Simulation summary

IrPS$_{3}$Se (C2/m, #12), 2D sheet, thickness 1 layer by rVV10 -> calculated smallest direct gap 1.464 eV
BeCdSn2As4 (I-4) by HSE -> calculated smallest direct gap 0.798 eV
LaScNiP2 (P63mc), (10-10) surface, 3.5 Å film by HSE -> calculated smallest direct gap 0.395 eV
CaAl2Te4 (I422), (100) surface, 4.0 Å film by HSE -> calculated smallest direct gap 2.966 eV
Hg$_{3}$Se$_{2}$Te (Cc, #9), (010) surface plane, 20.0 Å thick film by r²SCAN -> calculated smallest direct gap 0.174 eV
Cd2P3I (C2/c), (010) surface, 4.6 Å film by HSE -> calculated smallest direct gap 0.987 eV; vs experiment: bulk Cd2P3I (Cc): band gap = 1.83 eV
BiNa$_{3}$O$_{4}$ (P2/c, #13) by HSE06@PBE -> calculated smallest direct gap 2.715 eV; vs experiment: band gap = 2.61 eV (monoclinic, powder)
MgS$_{2}$ (Pa-3, #205), (001) surface plane, 12.1 Å thick film by HSE -> calculated smallest direct gap 3.799 eV
Al2CO (I-42d), (110) surface, 9.4 Å film by HSEsol -> calculated smallest direct gap 2.434 eV
GaBaSbF (P4/nmm, #129), (100) surface plane, 9.6 Å thick film by GGA-PBEsol -> calculated smallest direct gap 0.645 eV
Ba2SrS3 (Immm) by HSEsol+SOC -> calculated smallest direct gap 3.194 eV, hole mass (harmonic mean over directions) 0.556 m_e
In$_{2}$BaTe$_{4}$ (P4/nbm, #125), (100) surface plane, 12.7 Å thick film by HSE12 -> calculated smallest direct gap 2.281 eV
InHg$_{2}$CsSe$_{4}$ (I222, #23), (010) surface plane, 12.6 Å thick film by HSE -> calculated smallest direct gap 2.721 eV
Cs$_{2}$TeCl$_{4}$I$_{2}$ (I4/mmm, #139), (101) surface plane, 18.8 Å thick film by r2SCAN+D3(BJ)-ATM -> calculated smallest direct gap 2.052 eV
CdZn2S2Se (P63mc), (10-10) surface, 3.4 Å film by HSE -> calculated smallest direct gap 3.235 eV
YSiO (R-3m, #166), (11-20) surface plane, 7.5 Å thick film by GGA-PBEsol (remark: doubtful: the gap is so narrow that the bands may be crossed or inverted) -> calculated smallest direct gap 0.105 eV